{"compound": "Hf4CN3", "space_group": "Cmmm", "system": "+2% biaxial strain in the (100) plane", "method": "DFT (r2SCAN)", "lattice constant a [Å]": 6.360, "lattice constant b [Å]": 9.267, "lattice constant c [Å]": 3.274, "density [g/cm³]": 13.22, "mean distance to the nearest neighbour [Å]": 2.278, "shortest distance from Hf to its first shell of neighbours [Å]": 2.268}
{"compound": "Co3Cu4Pt", "space_group": "P3m1", "method": "DFT-PBEsol", "calculated band gap [eV]": 0.00}
{"compound": "Nb2SSe", "space_group": "No. 187", "method": "PET-MAD-S 1.6 (machine-learned potential)", "bulk modulus [GPa]": 147}
{"compound": "GeO8Si3", "space_group": "No. 12", "method": "DFT-PBEsol", "volume [Å³ per atom]": 8.3}
{"compound": "Ca4SbB3O10", "space_group": "Cm", "method": "PBE+D3", "calculated smallest direct gap [eV]": 3.415}
{"compound": "AlInPt3Zn3", "space_group": "No. 38", "method": "DFT-PBE", "formation energy [eV per atom]": -0.44}
{"compound": "BrGd3O8Si2", "space_group": "No. 46", "method": "PBE+U", "largest spin moment on one atom [μB]": 6.840}
{"compound": "I2OSr2", "space_group": "No. 72", "system": "-0.5% biaxial strain in the (100) plane", "method": "HSE06@PBE", "calculated band gap [eV]": 4.42}
{"compound": "beta-N4Si3", "system": "+1.5% biaxial strain in the (0001) plane", "method": "DFT-PBEsol", "remark": "doubtful", "electron effective mass [electron masses]": 0.83, "experimental value": "N4Si3 (amorphous): electron mass = 0.5 m_e (film, approximate value)"}
{"compound": "SrCu2O3", "space_group": "Cmmm", "system": "at 1.5 GPa", "method": "optB88-vdW", "density of states within about 0.2 eV of the Fermi level [states/eV per atom]": 0.314}
{"compound": "HfMoS5", "space_group": "No. 107", "system": "on the lattice of VMoS5", "method": "DFT (LDA)", "calculated band gap [eV]": 0.00}
{"compound": "Ba3O9Ru2V", "space_group": "No. 194", "method": "PBE+U", "lattice constant a [Å]": 5.753, "lattice constant c [Å]": 14.09}
{"compound": "AlB2P3", "space_group": "P3m1", "method": "DFT (r2SCAN)", "calculated band gap [eV]": 0.00}
{"compound": "Al3Ga2N6Sc", "space_group": "No. 8", "method": "PET-MAD-S 1.6 (machine-learned potential)", "remark": "without LO-TO splitting", "highest zone-center phonon [cm⁻¹]": 805}
{"compound": "SnSi2O6", "space_group": "C222", "method": "DFT-PBEsol", "remark": "doubtful", "hole mass (harmonic mean over directions) [m_e]": 1.935}
{"compound": "CN2Nb2Ta", "space_group": "No. 187", "method": "TPSS", "density of states within about 0.2 eV of the Fermi level [states/eV per atom]": 0.411}
{"compound": "HfLi2Se6W", "space_group": "No. 146", "method": "HSE06@PBE", "calculated band gap [eV]": 0.85}
{"compound": "B2C2CuIn", "space_group": "No. 164", "method": "DFT-PBE", "calculated band gap [eV]": 0.00}
{"compound": "O5Ta2", "space_group": "No. 59", "system": "+1% biaxial strain in the (100) plane, other dimensions held", "method": "DFT-PBEsol", "hole mass (harmonic mean over directions) [m_e]": 2.240, "energy relative to the unstrained cell [meV/atom]": 3.846, "mean in-plane stress, positive in tension [GPa]": 4.685}
{"compound": "C15 CaNi2", "space_group": "Fd-3m", "method": "TPSS", "calculated band gap [eV]": 0.00, "experimental value": "band gap = 0 eV (a metal, no gap)"}
{"compound": "Hf2ZrTiO8", "space_group": "R3m", "method": "DFT-PBE", "remark": "doubtful: it includes the strain energy of another functional's geometry", "formation energy [eV per atom]": -3.23}
{"compound": "MgSiN2", "space_group": "R3m", "system": "+3% biaxial strain in the (0001) plane, other dimensions held", "method": "DFT-PBE", "energy relative to the unstrained cell [meV/atom]": 22.48, "mean in-plane stress, positive in tension [GPa]": 10.29}
{"compound": "InTe", "space_group": "No. 194", "system": "-3.6% biaxial strain in the (0001) plane, other dimensions held", "method": "PBE+D3(BJ)", "energy relative to the unstrained cell [meV/atom]": 21.97, "mean in-plane stress, positive in tension [GPa]": -2.863}
{"compound": "Fe4GeSi3", "space_group": "No. 146", "system": "+2% biaxial strain in the (0001) plane, other dimensions held", "method": "MACE-MPA-0 (machine-learned potential)", "energy relative to the unstrained cell [meV/atom]": 11.09, "mean in-plane stress, positive in tension [GPa]": 7.402}
{"compound": "AsCr2Ga", "space_group": "No. 4", "method": "PET-OMat-S (machine-learned potential)", "bulk modulus [GPa]": 100}
{"compound": "FeNi5O6", "space_group": "No. 12", "system": "+2% biaxial strain in the (001) plane", "method": "DFT-PBE", "remark": "not the ground state", "largest spin moment on one atom [μB]": 3.614, "mean in-plane stress, positive in tension [GPa]": 4.400}
{"compound": "GaIn3N6Sc2", "space_group": "No. 8", "method": "DFT-PBEsol", "calculated band gap [eV]": 1.35}
{"compound": "CsSb4F13", "space_group": "I-4", "method": "SevenNet-0 (machine-learned potential)", "lowest optical phonon at the zone centre (negative if imaginary) [cm⁻¹]": -30.96}
{"compound": "Li2NbO6Ta", "space_group": "No. 83", "method": "DFT (r2SCAN)", "calculated smallest direct gap [eV]": 2.770}
{"compound": "Ge3Sn", "space_group": "No. 115", "system": "-1% biaxial strain in the (100) plane", "method": "DFT-PBE", "lattice constant c [Å]": 5.943, "density [g/cm³]": 5.273, "mean distance to the nearest neighbour [Å]": 2.551, "shortest distance from Ge to its first shell of neighbours [Å]": 2.517, "longest distance from Ge to its first shell of neighbours [Å]": 2.647, "strain normal to the (100) plane [%]": 0.619}
{"compound": "Cd3O4Zn", "space_group": "No. 187", "method": "DFT (LDA)", "formation energy [eV per atom]": -1.34}
{"compound": "I2O6S", "space_group": "No. 15", "method": "PET-OMat-S+D3(BJ) (machine-learned potential)", "volume [Å³ per atom]": 16.6}